[r2SCAN] trigonal Rb2LaGdO4 (space group P-3m1): V/N = 18.7 Å³ per atom
[r²SCAN+rVV10] La6SbSe3S2 (space group C2/m): V/N = 28.3 Å³ per atom
[r²SCAN+rVV10] monoclinic Na2UNp2Se6 (space group C2/m): V/N = 28.4 Å³ per atom
[r²SCAN+rVV10] ThIrSb (space group F-43m): V/N = 25.2 Å³ per atom
[r²SCAN+U] CoTi4(PO4)6 (space group R-3): V/N = 12.5 Å³ per atom
[r²SCAN+rVV10] (BBrCl2)(BBr3) (space group Pm): V/N = 28.4 Å³ per atom
[r²SCAN+rVV10] Cs5Rb2OCl (space group Cmc21): V/N = 69.8 Å³ per atom
[r²SCAN+U] monoclinic Sr5Ca3Mn7TiO24 (space group Cm): V/N = 10.9 Å³ per atom
[r2SCAN] TaNbBeB (space group Amm2): V/N = 12.1 Å³ per atom
[r2SCAN] monoclinic Hf3NiSi3 (space group C2/m): V/N = 15.9 Å³ per atom
[r2SCAN] monoclinic Sb2(SO4)3 (space group P21/c): V/N = 13.4 Å³ per atom; vs measured: volume 12.96 Å³/atom (diffraction)
[r2SCAN] tetragonal BaPt2Al9 (space group I41/amd): V/N = 17.7 Å³ per atom